| Compound | Symmetry | System | Method | V/N [Å^3/atom] | measured |
|---|---|---|---|---|---|
| cubic Hg3TeO6 | Ia-3 | - | r²SCAN | 15.7 | volume = 14.97 Å³/atom (diffraction) |
| K2PtBr6 | P4/mnc | - | r2SCAN+rVV10 | 29.5 | K2PtBr6 (Fm-3m): volume = 30.80 Å³/atom (diffraction) |
| Na2PdAs2 | Cmcm | - | r2SCAN+rVV10 | 22.3 | - |
| TiO2-II | Pbcn | - | r2SCAN+rVV10 | 10.2 | TiO2 (P42/mnm): volume = 10.39 Å³/atom (diffraction) |
| monoclinic LaInF6 | P2_1/m | - | r²SCAN | 14.7 | - |
| Li2TiF6 | P-31m | - | r²SCAN | 10.1 | Li2TiF6 (P42/mnm): volume = 10.64 Å³/atom (diffraction) |
| tetragonal CaPd6Sn | P4/mmm | - | r²SCAN | 16.6 | - |
| orthorhombic ErPS | Pnma | - | r²SCAN | 19.3 | - |
| rocksalt BaSe | Fm-3m | - | r2SCAN+rVV10 | 36.1 | volume = 35.94 Å³/atom (diffraction) |
| rhombohedral BaSnAs2O6 | R-3m | - | PBEsol | 15.1 | - |
| orthorhombic BaYAuTe3 | Cmcm | - | r²SCAN | 32.4 | - |
| GaAlS3 | P-3m1 | - | r2SCAN+D4 | 20.2 | - |
| rhombohedral ZrNI | R-3m | - | r2SCAN+D4 | 21.3 | - |
| hexagonal BaAgP | P6_3/mmc | - | r²SCAN | 26.2 | volume = 25.76 Å³/atom (diffraction) |
| Cu2ScGeS4 | Cm | - | r²SCAN | 18.1 | - |
| Cr23C6-type Ni23B6 | - | - | r²SCAN | 9.5 | volume = 10.74 Å³/atom (diffraction) |
| TiP-type HfAs | P6_3/mmc | - | r²SCAN | 19.8 | - |
| orthorhombic LaIrAl | Pnma | - | r²SCAN | 21.0 | - |
| BaLaPr2Ni4 | P21/m | no spin | r²SCAN | 24.4 | - |
| hexagonal GdHoAl6 | P-6m2 | - | r²SCAN | 19.5 | - |
| monoclinic WON | P2_1/c | - | r²SCAN | 11.2 | - |
| monoclinic Rh3AsTe3 | Cm | - | PBE | 21.2 | - |
| hexagonal CeAsH | P6_3/mmc | - | r2SCAN+rVV10 | 17.1 | - |
| tetragonal CsNi2As2 | I4/mmm | - | r²SCAN | 22.9 | - |
| Ta2In2C | P-3m1 | - | r²SCAN | 17.3 | - |
| Li3NbO4 | P2/c | - | r2SCAN+rVV10 | 9.2 | Li3NbO4 (C2/m): volume = 9.39 Å³/atom (20 K, diffraction) |
| orthorhombic Ca3SbAs | Pnma | - | r²SCAN | 29.6 | - |
| tetragonal MgCoSi | P4/nmm | - | r²SCAN | 14.4 | - |
| monoclinic TaMo7N12 | Cm | - | r²SCAN | 10.1 | - |
| tetragonal Zn4SiTe6 | P-42m | - | r2SCAN+rVV10 | 28.9 | - |
| monoclinic MgScAlO4 | P2/m | - | r²SCAN | 10.7 | - |
| cubic Fe2TiSi | Fm-3m | - | r2SCAN+rVV10 | 11.2 | - |